Computed values

Q: What does HSE give for PZT 50/50 (R3m, #160)?
A: The calculated largest Eg near the Fermi energy is 3.893 eV and the calculated highest occupied to lowest unoccupied eigenvalue gap is 3.893 eV.

Q: What does GW (G0W0@r2SCAN) give for neutral hydrogen in an interstitial position in r-boron nitride (R3m, #160) (periodic cell with 50 atoms)?
A: The calculated largest Eg near the Fermi energy is 3.698 eV and the calculated highest occupied to lowest unoccupied eigenvalue gap is 0.859 eV.
When undoped BN (3-layer polytype, R3m) is measured, the optical gap is 5.95 eV (8 K, micro-photoluminescence).

Task: estimate the r2SCAN0 result for a tellurium substitutional on chlorine (next to 1 Ag) in double perovskite Cs2AgAuCl6 (I4/mmm, #139) (1 of 24 replaced) (remark: doubtful).
Answer: calculated largest Eg near the Fermi energy 1.758 eV and calculated highest occupied to lowest unoccupied eigenvalue gap 1.758 eV

Q: What does DD-r2SCANH give for a neutral magnesium-on-cadmium antisite in magnesium cadmium zinc selenide MgCdZn2Se4 (P3m1, #156) (periodic cell with 32 atoms)?
A: The calculated largest Eg near the Fermi energy is 2.820 eV and the calculated highest occupied to lowest unoccupied eigenvalue gap is 2.820 eV.

Task: estimate the HSE06+D3 result for silicon diselenide (Ibam, #72).
Answer: calculated largest Eg near the Fermi energy 2.949 eV and calculated highest occupied to lowest unoccupied eigenvalue gap 2.949 eV
Experiment gives SiSe2 (phase not stated) a band gap of 2.4 eV.

Task: estimate the DSH result for a zinc substitutional on cadmium (site 2 of 2) in beryllium cadmium sulfide BeCd3S4 (I-42m, #121) (1 of 12 replaced).
Answer: calculated largest Eg near the Fermi energy 3.279 eV and calculated highest occupied to lowest unoccupied eigenvalue gap 3.279 eV

Q: What does PBE0 give for digallium pentatelluride (I4/m, #87)?
A: The calculated largest Eg near the Fermi energy is 2.262 eV and the calculated highest occupied to lowest unoccupied eigenvalue gap is 2.262 eV.
Experiment gives Ga2Te5 (I4/m) a smallest direct gap of 1.36 eV (film, optical absorption corrected for scattering).

Q: What does DD-r2SCANH give for rocksaline MgMoN2?
A: The calculated largest Eg near the Fermi energy is 1.326 eV and the calculated highest occupied to lowest unoccupied eigenvalue gap is 1.326 eV.

Task: estimate the r2SCAN+D3(BJ)+SOC result for an arsenic substitutional on sulfur in SiSSe (C2/m, #12) (with 25% arsenic) (remark: doubtful).
Answer: calculated largest Eg near the Fermi energy 1.278 eV

Q: What does HSE give for the magnesium zinc nitride Mg2ZnN2 (C2/m, #12)?
A: The calculated largest Eg near the Fermi energy is 1.709 eV and the calculated highest occupied to lowest unoccupied eigenvalue gap is 1.709 eV.

Task: estimate the HSE result for a hafnium substitutional on magnesium in magnesium cyanamide (R-3m, #166) (1 of 16 replaced).
Answer: calculated largest Eg near the Fermi energy 4.156 eV and calculated highest occupied to lowest unoccupied eigenvalue gap 0.000 eV

Q: What does HSE give for a tantalum substitutional on niobium in vanadium niobium oxide VNbO4 (Pmma, #51) (1 of 4 replaced) (remark: doubtful)?
A: The calculated largest Eg near the Fermi energy is 1.239 eV.

Q: What does optB86b-vdW give for hexagonal magnesium boron nitride?
A: The calculated largest Eg near the Fermi energy is 1.451 eV and the calculated highest occupied to lowest unoccupied eigenvalue gap is 1.451 eV.

Q: What does HSE give for Cs substituting for Rb in RbPO2H2 (Pnma) (12.5% Cs)?
A: The calculated largest Eg near the Fermi energy is 6.678 eV and the calculated highest occupied to lowest unoccupied eigenvalue gap is 6.678 eV.

Q: What does PBEsol0 give for a neutral tellurium-on-molybdenum antisite (site 1 of 4) in Mo4S4Se3Te (Cm, #8) (periodic cell with 24 atoms) (remark: doubtful)?
A: The calculated largest Eg near the Fermi energy is 1.050 eV and the calculated highest occupied to lowest unoccupied eigenvalue gap is 1.050 eV.

Q: What does PBE0 give for Ge substituting for In in CuAu-ordered CuInS2 (P-4m2) (1 in 8)?
A: The calculated largest Eg near the Fermi energy is 0.783 eV, the calculated highest occupied to lowest unoccupied eigenvalue gap is 0.783 eV, the M_tot per cell is 1 μB and the max. atomic spin moment ms is 0.153 μB.
When undoped CuInS2 (chalcopyrite) is measured, the band gap is 1.5 eV (direct, rounded value).